Simulation summary

Crystal; Space group; experimental value; Theory; Result
LiMgTi2TaC2O3; P3m1; -; DFT (r2SCAN); bulk modulus 177 GPa
La2TaNbO8; Cm; -; DFT (r2SCAN); net magnetic moment μ 0.0 Bohr magnetons per atom
TaRe2B; I-4; -; r2SCAN, with independent particles; "extinction coefficient k of the film at 365 nm 2.89; film n at 365 nm 3.34"
Sc2Hf5N7; I4/mmm; -; DFT (r2SCAN); net magnetic moment μ 0.0 Bohr magnetons per atom
GaHfNbO6; Pc; -; r2SCAN with the gap of HSE06, with independent particles; "extinction coefficient k of the film at 193 nm 0.96; film n at 193 nm 2.59"
Ga2Te5; Cmc2_1; -; Boltzmann equation in r2SCAN+rVV10; "fractional contribution of intermode tunnelling to κ_ph at room temperature from the phonon Boltzmann equation in r2SCAN 2.76 %; κ_L,max/κ_L,min at room temperature (r2SCAN, BTE) 8.78; r2SCAN BTE phonon thermal conductivity κ_ph in the direction of poorest heat conduction at room temperature 0.67 W m-1 K-1; mean relative phonon linewidth at room temperature (BTE, r2SCAN) 1.52 %; lattice thermal conductivity (κ_xx + κ_yy + κ_zz)/3 at room temperature (r2SCAN, BTE) 2.63 W m-1 K-1"
PtSe2; R-3m; PtSe2 (P-3m1): volume = 20.18 Å³/atom (diffraction); r2SCAN+D4; cell volume per atom 23 Å³ per atom
BeSb2; P41212; -; hybrid DFT (HSE06); "calculated direct band gap 1.62 eV; calculated band gap in the presence of spin-orbit coupling 1.07 eV"